DFT results

Formula & Space group & measured & Theory & Atomic volume [Å3/atom] \\
\hline
delafossite CuGaO2 & R-3m & volume = 11.32 Å³/atom (diffraction) & r2SCAN+U & 10.9 \\
PrRhGe & Pnma, No. 62 & - & r²SCAN & 20.3 \\
spinel CdRh$_{2}$O$_{4}$ & - & - & r2SCANh & 12.0 \\
LaSc4Cu5 & P4/mmm & - & r²SCAN & 18.1 \\